{"compound": "LaRh2NiB", "space_group": "#123", "system": "on the lattice of ScRh2NiB", "method": "GGA-PBEsol", "bulk resistivity × MFP, basal plane [10⁻¹⁶ Ω m²]": 27.62, "ρ0 × λ (∥ c) [10⁻¹⁶ Ω m²]": 49.13}
{"compound": "Cs4InF5", "space_group": "I4", "method": "r2SCAN-L", "calculated energy band gap [eV]": 3.80}
{"compound": "BaAuSeF", "space_group": "#129", "method": "GGA-PBEsol", "mean atomic volume [Å^3/atom]": 21.3}
{"compound": "ZnAl2O4 spinel", "space_group": "Fd-3m", "method": "SCAN0", "calculated energy band gap [eV]": 7.13}
{"compound": "MgCu2Al3", "space_group": "#123", "method": "MACE-MPA-0 (machine-learned potential)", "remark": "doubtful: it relaxed to a cell whose proportions differ from the given one's by over 8%", "formation energy per atom [eV atom⁻¹]": -0.11}
{"compound": "RbTl2NbSe4", "space_group": "I-42m", "method": "DD-RSH-CAM", "calculated energy band gap [eV]": 3.04}
{"compound": "TaPtCoAl", "space_group": "#99", "method": "r²SCAN", "electronic density of states near the Fermi level (within about 0.2 eV) [states/eV per atom]": 0.476, "⟨vF⟩ [10⁵ m/s]": 3.774, "unscreened plasma energy averaged over polarisation directions [eV]": 4.591, "in-plane Drude plasma frequency [eV]": 4.767, "Drude plasma energy ħω_p along the c axis [eV]": 4.216, "ρ0λ averaged over transport directions [10⁻¹⁶ Ω m²]": 13.63}
{"compound": "Hf2Se4Br3Cl", "space_group": "#1", "method": "r2SCAN+D3(BJ)", "mean atomic volume [Å^3/atom]": 27.1}
{"compound": "WC-type zirconium monotelluride", "system": "+2.4% biaxial strain in the (10-10) plane", "method": "r²SCAN", "mean atomic volume [Å^3/atom]": 24.9, "experimental value": "unstrained ZrTe (P-6m2): volume = 23.68 Å³/atom (diffraction)"}
{"compound": "Hg3Zn5S5Se3", "space_group": "#156", "system": "-2.4% biaxial strain in the (0001) plane", "method": "SCAN0", "calculated energy band gap [eV]": 1.21}
{"compound": "BeZn3S2TeSe", "space_group": "Amm2", "method": "HSE", "remark": "doubtful: it includes the strain energy of another functional's geometry", "energy of mixing ΔE_mix (reference states: BeZn3S2Se2 and BeZn3S2Te2, both in space group Amm2) [meV per atom]": -14.53}
{"compound": "copper(I) tetrathiophosphate", "space_group": "#215", "method": "PET-OMAD-S (machine-learned potential)", "bulk elastic modulus [GPa]": 94}
{"compound": "KTlS", "space_group": "#156", "method": "N12-SX", "calculated minimum vertical band gap [eV]": 2.371}
{"compound": "AgAuIn2S4", "space_group": "I-4", "method": "revPBE0", "calculated energy band gap [eV]": 1.65}
{"compound": "AgCu2AsTe4", "space_group": "#121", "system": "-1.6% biaxial strain in the (001) plane", "method": "PET-OMAD-S (machine-learned potential)", "E_strain [meV per atom]": 2.204, "mean in-plane normal stress in the tension-positive convention [GPa]": -0.797}
{"compound": "HgSnS2", "space_group": "#166", "method": "PET-OMat-S (machine-learned potential)", "lowest zone-centre optic mode frequency (negative when imaginary) [1/cm]": -66.32}